DFT results

compound; space group; case; theory; remark; result; observed
ordered In0.25Al0.75Sb; R3m; -; DFT (PBE); -; calculated E_g^dir 0.571 eV; -
luberoite (Pt5Se4); -; under biaxial strain of -4.5% in the (001) plane; WC; -; DOS within ~0.4 eV of E_F 0.308 states/eV per atom; -
MAX-phase niobium gallium carbide; -; -; DFT (PBEsol); -; volume per atom 14.3 Å3/atom; -
3R-tungsten disulfide; -; under biaxial strain of -4.5% in the (0001) plane; MS2; -; calculated E_g^dir 2.207 eV; unstrained WS2 (3R, R3m): smallest direct gap = 2.06 eV (77 K, A exciton transition energy, exciton binding not added)
Zn6SeTe5; P3m1; +1% uniaxial strain along [1-100]; DFT (PBEsol); -; volume per atom 27.1 Å3/atom; -
lead(II) sulfide; Fm-3m; keeping the PbSe lattice; PET-OMAD-S (machine-learned potential); -; "v_L (polycrystal) 3.075 km s⁻¹; shear sound speed (polycrystalline) 1.759 km s⁻¹; elastic-constant Debye temperature T_D 190.7 K"; unstrained PbS (Fm-3m): longitudinal speed of sound = 3450 m/s (300 K, ultrasonic pulse-echo), transverse speed of sound = 2.05 km/s (from the shear modulus and density), Debye temperature = 227 K (200 K, calorimetric)
intermetallic Hf2AgCd; P4mm; under biaxial strain of +3% in the (001) plane; DFT (PBEsol); -; calculated band-gap energy 0.00 eV; -
CuPt-ordered GaAs0.5Sb0.5; R3m; Pm site ordering, fraction of unlike pairs = 50%; PET-MAD-S 1.6 (machine-learned potential); -; energy relative to the ordered R3m structure 0.147 meV/atom; -
ordered Hf0.5Ti0.5N; P4/mmm; under biaxial strain of +3% in the (001) plane; PET-OMat-S (machine-learned potential); -; lowest optical phonon frequency at Γ (imaginary shown as negative) 185.3 cm⁻¹; -
tin; Pm-3m; -; PET-OMat-S (machine-learned potential); -; maximum zone-centre phonon frequency ω_max of the modelled cell 110.3 cm⁻¹; -
InAl2Sb3; Cm; -; revPBE; -; calculated band-gap energy 0.51 eV; -
InGaSeTe; R3m; under biaxial strain of -2% in the (0001) plane; PBE+D3(BJ); without LO-TO splitting; top zone-centre optical mode 254 cm⁻¹; -
intermetallic InSn; Cmme; under an applied pressure of 1.5 GPa; DFT (PBEsol); -; "DOS within ~0.2 eV of E_F 0.468 states/eV per atom; mean magnitude of the group velocity on the Fermi surface 10.41 10⁵ m/s"; -
HfNbO4; R-3m; -; DFT (PBE); -; DOS within ~0.2 eV of E_F 0.997 states/eV per atom; -
Ga3AlB2N6; Amm2; at 0.5 GPa; vdW-DF-cx; -; volume per atom 11.9 Å3/atom; -
Sr2PbSnO6; P4/mmm; on the lattice of Ba2PbSnO6; DFT (PBEsol); -; "mean distance to the closest neighbouring atom 2.245 Å; mean distance d_avg of the 12 nearest atoms from the Sr site 2.974 Å"; -
HfTaSi2 (hafnium tantalum silicide); P4/mmm; -; r2SCAN meta-GGA; -; elastic-constant Debye temperature T_D 333.7 K; -
AlBNP; P3m1; -3% biaxial strain in the (0001) plane; DFT (PBE); -; volume per atom 11.0 Å3/atom; -
Se2MoO9; Cmmm; -; PET-OMAD-S (machine-learned potential); -; "G_VRH 111.2 GPa; isotropic Young's modulus in the Voigt–Reuss–Hill (VRH) scheme 263.6 GPa"; -
strontium hydride fluoride; F-43m; under biaxial strain of -0.75% in the (001) plane; LAK; -; volume per atom 16.4 Å3/atom; -
SrBiSe2F; -; 2D form, keeping the SrBiS2F lattice; HSE06@PBE; -; ionisation energy 5.19 eV; -
RuCoNi2Si8 (ruthenium cobalt nickel silicide); P2/m; (001) in-plane biaxial strain of -3%, no out-of-plane cell relaxation; PET-OMat-S (machine-learned potential); -; "strain energy E_s 26.67 meV/atom; average of the two in-plane principal stresses (tension taken as positive) -11.11 GPa"; -
sodium octafluoroprotactinate(V); I4/mmm; +2.4% [001] uniaxial strain, lateral dimensions fixed; r2SCAN meta-GGA; -; "strain energy E_s 2.318 meV/atom; σ (uniaxial, tension positive) 2.276 GPa"; -
Al7P6As; Cm; -; DFT (PBEsol); -; incompressibility 85 GPa; -
Al3P2As; P3m1; -; DFT (PBEsol); -; hole effective mass (harmonic mean over directions) 0.304 mₑ; -
aluminum niobate; I-4m2; -; SevenNet-l3i5 (machine-learned potential); without LO-TO splitting; top zone-centre optical mode 646 cm⁻¹; -
CsSnI3; Pm-3m; on the lattice of CsSnBr3; DFT (PBEsol); -; incompressibility 40 GPa; -
15R-SiC; R3m; +0.5% uniaxial strain along [0001]; DFT (PBEsol); -; avg. transverse strain ε_T -0.047 %; -
Ge5HfN8; I-4; -; PET-OMat-S (machine-learned potential); -; lowest optical phonon frequency at Γ (imaginary shown as negative) 54.31 cm⁻¹; -
PbCaRu2O6; I-42m; -; MACE-MPA-0 (machine-learned potential); -; lowest optical phonon frequency at Γ (imaginary shown as negative) -129.2 cm⁻¹; -
WC-type tantalum nitride; -; under biaxial strain of +2.4% in the (0001) plane; MACE-MPA-0 (machine-learned potential); -; volume per atom 11.2 Å3/atom; unstrained TaN (P-6m2): volume = 10.78 Å³/atom (diffraction)
AlSbP2F2; P2/m; -; DFT (PBE); -; DOS within ~0.2 eV of E_F 0.299 states/eV per atom; -